Simulation summary

r²SCAN gives IrRh2Al4 (space group Cmmm) an electron-phonon coupling strength λ of 0.380 and an electronic mean free path ℓ at room temperature of 13.92 nm.
HSE06 gives Zr5Zn (space group P-62m) a volume per atom of 22.0 Å³/atom.
HISS gives TlSe-type InGaTe2 (space group I4/mcm) (ε_biax = +2% in the (110) plane, all other strains zero) a theoretical band-gap energy of 0.47 eV.
PBEsol gives rhombohedral Ba2BiTaO6 (pressurized to 20 GPa) (remark: without LO-TO splitting) a top zone-centre optical mode of 859 cm^-1.
r²SCAN predicts that Mg3Hf2TiIr3Al3 (space group Imm2) has an average electronic part of the relative permittivity of 17.28 and a mean long-wavelength refractive index of 4.157.
r2SCAN+D3(BJ)-ATM gives V5Mo (space group P-3m1) ((0001)-plane biaxial strain: -1.2%) a volume per atom of 13.4 Å³/atom.
HISS gives Pb2SeTe (space group P4/nmm) (ε_biax = +2.4% in the (001) plane, all other strains zero) a theoretical lowest direct bandgap of 1.040 eV and an average in-plane normal stress (+ tensile, − compressive) of 2.712 GPa. Experiment gives unstrained PbSe0.5Te0.5 (alloy, Fm-3m) a band gap of 0.3 eV (300 K, optical gap).
PBEsol gives YScIn2N4 (space group I-4m2) (remark: doubtful) an average electronic part of the relative permittivity of 9.717 and a mean long-wavelength refractive index of 3.117.